Simulation summary

ZnBeO2 [I-42d] by HSE → volume 9 Å³/atom
scheelite-type calcium molybdate [I4_1/a, #88] by HSE → volume 13 Å³/atom [experiment: volume = 12.98 Å³/atom (diffraction)]
indium gallium selenide (InGaSe2) [P-6m2, #187] by HSE06+D3 → formation energy -0.6 eV/atom
cadmium zinc antimonide (CdZnSb2) [P2_1/c, #14], temperature: 300 by r²SCAN → lattice thermal conductivity along c at 300 K by the Boltzmann equation in r2SCAN 1.23 W/(m K)
lead tin oxide (PbSn3O8) [Immm, #71] by r2SCAN+rVV10 → formation energy -1.7 eV/atom
copper silver phosphide (Cu3AgP8) [P1, #1] by r²SCAN → bulk modulus 72 GPa
Be2TeO5 [C2/c, #15] by r²SCAN → volume 10 Å³/atom
Sc2IrO6 [P42/mnm] by r²SCAN (remark: without scattering by spins) → lattice thermal conductivity along a at 300 K by the Boltzmann equation in r2SCAN 13.25 W/(m K), lattice thermal conductivity along b at 300 K by the Boltzmann equation in r2SCAN 13.25 W/(m K), lattice thermal conductivity along c at 300 K by the Boltzmann equation in r2SCAN 14.08 W/(m K), mean lattice thermal conductivity with one isotope of each element at 300 K by the Boltzmann equation in r2SCAN 13.55 W/(m K), lattice thermal conductivity in its best direction at 300 K by the Boltzmann equation in r2SCAN 14.08 W/(m K)
Sn27O52 [P2/m], (100) surface by r²SCAN → surface energy 0.6 J/m2
KGaO2 [Ima2] by r2SCAN+rVV10 → magnetic moment 0.0 μB/atom
indium tantalum selenide (InTaSe2) [P6_3/mmc, #194] by r²SCAN → volume 24 Å³/atom
SiCF8(110) slab [P-43m, #215] by r2SCAN+rVV10 → surface energy 0.1 J/m2